Computed values

When Sr2MnP2 (Cmc21, #36) is calculated with r2SCAN linear response, the spin-wave bandwidth (linear response) is 33 meV, the Weiss temperature from linear-response exchange parameters is -368 K and the spin-wave speed c from linear-response exchange parameters is 17.3 km s⁻¹.

We ran r2SCAN linear response on Ca2CuO2Cl2 (I4/mmm, #139) and found that its spin-wave bandwidth (linear response) is 527 meV, its Weiss temperature from linear-response exchange parameters is -274 K, its spin-wave speed c from linear-response exchange parameters is 169.3 km s⁻¹ and its molecular-field Néel point from a linear-response calculation is 462 K. Measurements on Ca2CuO2Cl2 (I4/mmm) find a highest magnon energy of 320 meV (at 15 K, by resonant inelastic x-ray scattering, on a single crystal).